{"compound": "perovskite KNiF3", "space_group": "Pm-3m", "experiment": "a = 4.011 Å (cubic, single crystal, 295.6 K, X-ray Bond technique)", "method": "MS2", "a-axis lattice constant [angstrom]": 4.007}
{"compound": "sillenite bismuth silicon oxide", "experiment": "a = 10.104 Å (sillenite, single crystal)", "method": "vdW-DF3-opt2", "a-axis lattice constant [angstrom]": 10.124}
{"compound": "pyrite-type zinc disulfide", "experiment": "a = 5.954 Å", "method": "r²SCAN", "a-axis lattice constant [angstrom]": 5.949}
{"compound": "SrCrO4", "space_group": "P21/c", "experiment": "a = 7.065, b = 7.376, c = 6.741 Å (monazite-type, P21/n setting, powder XRD, on the paper's own axes)", "method": "r²SCAN", "a-axis lattice constant [angstrom]": 6.734, "lattice parameter b [angstrom]": 7.392, "c-axis lattice parameter [angstrom]": 8.595, "interaxial angle β [deg]": 126.57}
{"compound": "alpha-indium(I) chloride", "space_group": "No. 198", "experiment": "a = 12.373 Å (β (yellow, cubic))", "method": "r2SCAN+D4", "a-axis lattice constant [angstrom]": 12.457}
{"compound": "B2 HfCo", "space_group": "No. 221", "experiment": "a = 3.165 Å (primitive cubic, powder, mechanically alloyed)", "method": "r2SCAN0", "a-axis lattice constant [angstrom]": 3.210}
{"compound": "Gd5Si3", "space_group": "No. 193", "experiment": "a = 8.51, c = 6.39 Å (Mn5Si3 type)", "method": "vdW-DF3-opt2", "a-axis lattice constant [angstrom]": 8.523, "c-axis lattice parameter [angstrom]": 6.349}
{"compound": "HgCl2 (mercury(II) chloride)", "space_group": "No. 62", "experiment": "a = 12.735, b = 5.963, c = 4.325 Å (diffraction, on the paper's own axes)", "method": "optB88-vdW", "a-axis lattice constant [angstrom]": 12.680, "lattice parameter b [angstrom]": 6.019, "c-axis lattice parameter [angstrom]": 4.319}
{"compound": "Ru2Ge3", "space_group": "P-4c2", "experiment": "a = 5.709 Å (tetragonal Ru2Si3 type, x-ray diffraction)", "method": "r2SCAN+D3", "a-axis lattice constant [angstrom]": 5.713, "c-axis lattice parameter [angstrom]": 9.227}
{"compound": "Hg3Se2Br2", "space_group": "No. 12", "experiment": "a = 17.529, b = 9.408, c = 9.775 Å (on the paper's own axes)", "method": "HSEsol", "a-axis lattice constant [angstrom]": 17.522, "lattice parameter b [angstrom]": 9.411, "c-axis lattice parameter [angstrom]": 9.866, "interaxial angle β [deg]": 90.78}
{"compound": "lanthanum hafnium oxide pyrochlore", "experiment": "a = 10.792 Å (polycrystal, 295 K, synchrotron X-ray diffraction)", "method": "AM05", "a-axis lattice constant [angstrom]": 10.718}
{"compound": "tetragonal cerium dicarbide", "experiment": "a = 3.88, c = 6.49 Å (C11)", "method": "LDA", "a-axis lattice constant [angstrom]": 3.679, "c-axis lattice parameter [angstrom]": 6.219}
{"compound": "Cu2O(SO4)", "space_group": "C2/m", "experiment": "a = 9.355, b = 6.312, c = 7.628 Å (monoclinic dolerophanite, C2/m setting, x-ray diffraction, on the paper's own axes)", "method": "HSEsol", "a-axis lattice constant [angstrom]": 9.321, "lattice parameter b [angstrom]": 6.264, "c-axis lattice parameter [angstrom]": 7.653, "interaxial angle β [deg]": 122.85}
{"compound": "BaHgSe2", "space_group": "Pmc21", "experiment": "a = 4.358, b = 14.881, c = 7.59 Å (153 K, diffraction, on the paper's own axes)", "method": "r2SCANh", "a-axis lattice constant [angstrom]": 4.400, "lattice parameter b [angstrom]": 15.029, "c-axis lattice parameter [angstrom]": 7.678}
{"compound": "K2CuIn3Se6", "space_group": "No. 15", "method": "revPBE", "a-axis lattice constant [angstrom]": 11.839, "lattice parameter b [angstrom]": 11.870, "c-axis lattice parameter [angstrom]": 22.195, "interaxial angle β [deg]": 97.83}
{"compound": "K2Hg3Sn2S8", "space_group": "No. 41", "experiment": "a = 19.563, b = 9.853, c = 8.467 Å (single crystal, single-crystal X-ray diffraction, on the paper's own axes)", "method": "BEEF-vdW", "a-axis lattice constant [angstrom]": 20.139, "lattice parameter b [angstrom]": 10.216, "c-axis lattice parameter [angstrom]": 8.821}
{"compound": "RbOs2O6", "space_group": "Fd-3m", "experiment": "a = 10.108 Å (2 K, diffraction)", "method": "optB86b-vdW", "a-axis lattice constant [angstrom]": 10.151}
{"compound": "skutterudite cobalt triarsenide", "space_group": "No. 204", "experiment": "a = 8.195 Å (diffraction)", "method": "HSE06", "a-axis lattice constant [angstrom]": 8.169}
{"compound": "AlO(OH) (aluminium oxyhydroxide)", "space_group": "No. 31", "experiment": "a = 2.832, b = 4.224, c = 4.713 Å (diffraction, on the paper's own axes)", "method": "HSE06+D3", "a-axis lattice constant [angstrom]": 2.811, "lattice parameter b [angstrom]": 4.193, "c-axis lattice parameter [angstrom]": 4.676}
{"compound": "Cu3Au-type ScPt3", "experiment": "a = 3.954 Å (Cu3Au type)", "method": "optB88-vdW", "a-axis lattice constant [angstrom]": 4.007}
{"compound": "defect chalcopyrite cadmium thiogallate", "space_group": "No. 82", "experiment": "a = 5.577, c = 10.08 Å (thiogallate)", "method": "r2SCAN+rVV10", "a-axis lattice constant [angstrom]": 5.556, "c-axis lattice parameter [angstrom]": 10.144}
{"compound": "CeRu2Si2", "space_group": "No. 139", "experiment": "a = 4.19, c = 9.78 Å", "method": "rVV10", "a-axis lattice constant [angstrom]": 4.231, "c-axis lattice parameter [angstrom]": 9.755}
{"compound": "monoclinic Cu2GeS3", "space_group": "Cc", "experiment": "a = 5.3 Å (on the paper's own axes)", "method": "AM05", "a-axis lattice constant [angstrom]": 6.393, "lattice parameter b [angstrom]": 11.142, "c-axis lattice parameter [angstrom]": 6.427, "interaxial angle β [deg]": 109.12}
{"compound": "LaPt", "space_group": "No. 63", "experiment": "a = 3.974, b = 11.037, c = 4.558 Å (on the paper's own axes)", "method": "BEEF-vdW", "a-axis lattice constant [angstrom]": 4.003, "lattice parameter b [angstrom]": 11.256, "c-axis lattice parameter [angstrom]": 4.641}
{"compound": "Hg3AsS4Cl", "space_group": "P63mc", "experiment": "a = 7.45, c = 9.022 Å (single crystal, 293 K, single-crystal X-ray diffraction)", "method": "optB88-vdW", "a-axis lattice constant [angstrom]": 7.585, "c-axis lattice parameter [angstrom]": 9.014}
{"compound": "rock-salt PbSe", "space_group": "Fm-3m", "experiment": "a = 6.127 Å (NaCl type, 300 K)", "method": "vdW-DF2", "a-axis lattice constant [angstrom]": 6.411}
{"compound": "skutterudite rhodium triarsenide", "experiment": "a = 8.443 Å", "method": "revTPSS", "a-axis lattice constant [angstrom]": 8.472}
{"compound": "C15 LaRu2", "experiment": "a = 7.702 Å (experimental value quoted from Compton and Matthias)", "method": "r2SCANh", "a-axis lattice constant [angstrom]": 7.716}
{"compound": "C15 LuRh2", "experiment": "a = 7.416 Å (diffraction)", "method": "r2SCAN+D3", "a-axis lattice constant [angstrom]": 7.380}
{"compound": "Bi2MnTe4", "space_group": "R-3m", "experiment": "a = 4.324, c = 40.888 Å (295 K, X-ray powder diffraction)", "method": "rev-vdW-DF2", "a-axis lattice constant [angstrom]": 4.321, "c-axis lattice parameter [angstrom]": 41.017}
{"compound": "marcasite-type osmium diphosphide", "space_group": "No. 58", "experiment": "a = 5.084, b = 5.874, c = 2.904 Å (120 K, diffraction, on the paper's own axes)", "method": "BLYP", "a-axis lattice constant [angstrom]": 5.184, "lattice parameter b [angstrom]": 6.016, "c-axis lattice parameter [angstrom]": 3.033}
{"compound": "Pb5Ge3O11 (lead germanate)", "space_group": "No. 143", "experiment": "a = 10.19, c = 10.624 Å (diffraction)", "method": "GGA-PBEsol", "a-axis lattice constant [angstrom]": 10.247, "c-axis lattice parameter [angstrom]": 10.693}